When PbS (Cmcm, No. 63) is calculated with a learned potential, harmonic, on a structure that the potential relaxed and DFT didn't, the frequency of the softest zone-centre optic mode with a machine-learning interatomic potential (negative when imaginary) is -48 1/cm, the ω<sub>max</sub>(Γ) (MLIP, no LO-TO splitting) is 221 1/cm, the lowest phonon frequency at cell-doubling wavevectors from a machine-learning potential (negative if imaginary) is -20 1/cm, the most negative phonon frequency (MLIP, 0 if no imaginary modes) is -48 1/cm and the highest phonon frequency from a machine-learned interatomic potential is 275 1/cm. In the lab, PbS (Fm-3m) shows a highest zone-centre phonon of 65.04 cm⁻¹ (300 K, zone-centre TO phonon).

When layered LiRhO<sub>2</sub> (temperature: 300, grain: 20) is calculated with DFT-r2SCAN, the LTC in the direction of easiest heat flow at 300 K from the phonon Boltzmann equation at the r2SCAN level is 8.37 W m-1 K-1, the isotopically pure average lattice thermal conductivity at 300 K (r2SCAN, BTE) is 6.55 W m-1 K-1, the 4ph scattering rate Γ<sub>4ph</sub> normalised by the total rate for heat-carrying modes at 300 K (BTE with r2SCAN force constants) is 32 % and the phonon mean free path at 50% cumulative lattice thermal conductivity at 300 K (BTE, r2SCAN) is 7.9 nm.

We ran a learned potential, on a structure that the potential relaxed and DFT didn't on ScPd<sub>3</sub>H<sub>2</sub> (P4/mmm, No. 123) and found that its volume after relaxation with a machine-learning interatomic potential instead of DFT is 11.14 Å³/atom, its ΔE<sub>f</sub> with both energy and relaxation from an ML potential instead of DFT is -0.512 eV per atom and its MLIP energy above competing phases (MLIP-relaxed structure, no DFT relaxation) is 126 meV atom⁻¹.

When LuThS<sub>2</sub> (R-3m, No. 166) is calculated with DFT-r2SCAN, the average volume per atom is 21.4 Å³/atom.

We ran DFT-PBEsol on Ba<sub>2</sub>Ca<sub>2</sub>Rh<sub>3</sub>H<sub>12</sub> (Fmmm, No. 69) and found that its average volume per atom is 11.3 Å³/atom.

We ran DFT-r2SCAN on LaAgTi<sub>2</sub>O<sub>6</sub> (R3, No. 146) and found that its ΔH<sub>f</sub> is -2.98 eV per atom.

We ran GLLB-SC on delta-AlO(OH) (Pmn2<sub>1</sub>, No. 31) and found that its computed minimum direct gap minus fundamental gap from GLLB-SC is 0.00 eV.

We ran a calculation of effective masses (r2SCAN on HSE06+D3's structure, without spin-orbit coupling) on InGaTe<sub>2</sub> (R3m, No. 160) and found that its mean hole effective mass m<sub>h</sub>* is 0.21 mₑ, its electron effective mass for density of states calculations is 0.57 mₑ, its smallest principal value of the conduction-band effective mass tensor is 0.24 mₑ, its maximum directional electron effective mass is 0.25 mₑ, its CB to CB+1 separation ΔE at the CBM k-point is 1.61 eV and its valence-band DOS effective mass is 0.39 mₑ.

We ran r2SCAN+rVV10 on Y2RuSi3 (P6/mmm) and found that its density is 5.31 g/cm3, its decomposition energy ΔE<sub>d</sub> (compound minus competing phases) is 94 meV atom⁻¹, its E<sub>coh</sub> is 5.79 eV per atom and its N(E<sub>F</sub>) is 0.39 per eV per atom.

We ran the Bethe-Salpeter equation (on r2SCAN's bands) on SrAlSnTaO6 (R3m) and found that its Bethe-Salpeter binding energy E<sub>b</sub> of the first singlet exciton is 0.332 eV, its energy separation from S<sub>1</sub> to the first bright excitonic state is 0.000 meV, its total oscillator strength per unit volume of the lowest-energy bright exciton is 0.55 per nm³ and its oscillator strength of the first bright exciton along its strongest polarization direction is 0.8 per nm³.

When InZrCl<sub>4</sub>F (C2/m, No. 12) is calculated with r2SCAN+rVV10, the density is 3.04 g/cm3, the decomposition energy ΔE<sub>d</sub> (compound minus competing phases) is 67 meV atom⁻¹ and the E<sub>coh</sub> is 4.25 eV per atom.

We ran DFT-r2SCAN on SrGa<sub>2</sub>As<sub>2</sub>O<sub>7</sub> (R32, No. 155) and found that its ΔH<sub>f</sub> is -2.01 eV per atom.

We ran DFT-r2SCAN on ThAuGe (P3m1, No. 156) and found that its average volume per atom is 23.0 Å³/atom.

We ran r2SCAN+D4 on MoAsTe (P6<sub>3</sub>/mmc, No. 194) and found that its density is 7.40 g/cm3 and its decomposition energy ΔE<sub>d</sub> (compound minus competing phases) is 20 meV atom⁻¹.

We ran DFT-r2SCAN on NaZr2N3 (C2/m) and found that its density is 5.53 g/cm3, its decomposition energy ΔE<sub>d</sub> (compound minus competing phases) is 44 meV atom⁻¹ and its E<sub>coh</sub> is 6.02 eV per atom.

When Ca<sub>2</sub>AsI (R-3m, No. 166) (temperature: 300, doping: 19) is calculated with DFT-r2SCAN, the m*<sub>cond</sub> (10¹⁹ electrons/cm³, 300 K) is 0.42 mₑ, the N<sub>v</sub>*K* for 10¹⁹ electrons/cm³ at T = 300 K is 3.9, the maximum n-type power factor along the best axis at 300 K (τ = 10 fs) is 11.0 μW/(cm K²), the hole inertial (conductivity) effective mass at 300 K for p = 10¹⁹ cm⁻³ is 1.14 mₑ, the Fermi surface complexity factor at a hole concentration of 10¹⁹ cm⁻³ and 300 K is 0.70 and the (S²σ)_max for hole doping along the highest-PF axis (CRTA, τ = 10 fs, T = 300 K) is 5.6 μW/(cm K²).

We ran DFT-r2SCAN on chalcopyrite CuGaS<sub>2</sub> (temperature: 300) and found that its LTC in the direction of easiest heat flow at 300 K from the phonon Boltzmann equation at the r2SCAN level is 12.05 W m-1 K-1, its κ<sub>lat</sub> along the lowest-conductivity axis (T = 300 K, BTE, r²SCAN) is 10.57 W m-1 K-1, its lattice thermal conductivity anisotropy ratio κ<sub>max</sub>/κ<sub>min</sub> at 300 K (BTE, r2SCAN) is 1.14, its isotopically pure average lattice thermal conductivity at 300 K (r2SCAN, BTE) is 11.14 W m-1 K-1, its mean relative phonon linewidth at 300 K (BTE, r2SCAN) is 2.8 % and its r2SCAN BTE coherent share of κ<sub>lat</sub> at 300 K is 2 %.

When K<sub>4</sub>GeSe<sub>4</sub> (P-43n, No. 218) is calculated with r2SCAN+rVV10, the average volume per atom is 31.9 Å³/atom.

We ran DFT-PBE on KN<sub>3</sub> (R-3m, No. 166) and found that its average volume per atom is 21.4 Å³/atom. Measurements on KN3 (I4/mcm) find a volume of 16.62 Å³/atom (diffraction).

When BaPd<sub>2</sub>In<sub>2</sub> (P4/nmm, No. 129) is calculated with DFT-PBEsol, the ΔH<sub>f</sub> is -0.60 eV per atom.

We ran r2SCAN+rVV10 on Na<sub>3</sub>PSe<sub>2</sub>S<sub>2</sub> (Fmm2, No. 42) and found that its wavenumber of the lowest optical phonon at the Γ point is 77 1/cm, its maximum zone-center phonon frequency with LO-TO splitting is 570 1/cm and its mean polar phonon frequency is 103 1/cm.

When ThRu2Al (Fm-3m) is calculated with DFT-r2SCAN, the bandwidth of hyperbolic dispersion is 0.00 eV, the chroma in the L*a*b* color space is 1, the perceptual lightness L* is 75, the a* (+ red, − green) is -1, the b* color value (+ yellow, − blue) is -1 and the minimum plasma energy over polarizations is 4.47 eV.

When LiBF<sub>4</sub> (P2<sub>1</sub>, No. 4) is calculated with DFT-r2SCAN, the density is 2.49 g/cm3 and the E<sub>coh</sub> is 5.06 eV per atom. Measurements on LiBF4 (P3121) find a density of 1.967 g/cm³.

We ran DFT-r2SCAN on Li<sub>3</sub>AgH (Pm-3m, No. 221) and found that its density is 3.35 g/cm3, its decomposition energy ΔE<sub>d</sub> (compound minus competing phases) is 77 meV atom⁻¹, its E<sub>coh</sub> is 2.18 eV per atom and its N(E<sub>F</sub>) is 0.28 per eV per atom.